Calculated properties

KMn2Cl7 (space group Cmmm)
functional: HSE06
remark: not the ground state
largest local spin magnetic moment μ_spin: 3.826 Bohr magnetons

MnMo7 (space group P4/mmm, no. 123), biaxial ε∥ = +1.6%, (100) plane
functional: v2-sregTM
remark: doubtful: the run may have ended in a false, metastable or unconverged electronic or spin state
largest local spin magnetic moment μ_spin: 2.419 Bohr magnetons

La2NiTiO6 (space group R-3, no. 148)
functional: PBEsol
remark: not the ground state
largest local spin magnetic moment μ_spin: 1.532 Bohr magnetons
lab value: La2NiTiO6 (P21/c): ordered moment = 2.05 μB (for Ni, 1.5 K, neutron powder diffraction)

copper(III) fluoride (space group C2/m, no. 12), +4.5% shear, axes [010] and [001]
functional: rSCAN
largest local spin magnetic moment μ_spin: 1.171 Bohr magnetons

MnFe2Al (space group I4/mmm, no. 139)
functional: HSE06
remark: doubtful: the run may have ended in a false, metastable or unconverged electronic or spin state
largest local spin magnetic moment μ_spin: 3.612 Bohr magnetons

Sc2NiGaO6 (space group R3, no. 146)
functional: HSE06
largest local spin magnetic moment μ_spin: 1.215 Bohr magnetons

Cs4IrS4 (space group C2/m)
functional: HSE06
remark: not the ground state
largest local spin magnetic moment μ_spin: 1.468 Bohr magnetons

Ba3NiO4 (space group R-3c), +2% uniaxial strain along [0001]
functional: SOGGA11-X
largest local spin magnetic moment μ_spin: 1.573 Bohr magnetons

RbUF6 (space group R-3)
functional: PBEsol+SOC
largest local spin magnetic moment μ_spin: 0.840 Bohr magnetons
max. abs. orbital moment on a single atom: 0.955 Bohr magnetons

strontium iron niobate (space group C2/m, no. 12)
functional: BLYP
remark: not the ground state
largest local spin magnetic moment μ_spin: 3.938 Bohr magnetons

Cu2MnSiS3Se (space group Cm, no. 8), under 5 GPa pressure
functional: r2SCAN
largest local spin magnetic moment μ_spin: 4.290 Bohr magnetons

MgNi2O3 (space group Cmmm), on the lattice of MgCu2O3
functional: HISS
remark: doubtful: the run may have ended in a false, metastable or unconverged electronic or spin state
largest local spin magnetic moment μ_spin: 0.024 Bohr magnetons

Pb2Cu2Cr2TeS5 (space group Pm, no. 6)
functional: PBEsol
largest local spin magnetic moment μ_spin: 2.780 Bohr magnetons

LiVBr4 (space group P2/m), spins up-up-down
functional: HSE06
largest local spin magnetic moment μ_spin: 1.859 Bohr magnetons
energy with respect to the calculation started from parallel spins: 2.454 meV per V atom

MnIr3O8 (space group R-3m, no. 166)
functional: HSE06
largest local spin magnetic moment μ_spin: 3.392 Bohr magnetons

SrV2MoO8 (space group C2/m, no. 12), biaxial ε∥ = -2.25%, (010) plane
functional: mTASK
largest local spin magnetic moment μ_spin: 1.550 Bohr magnetons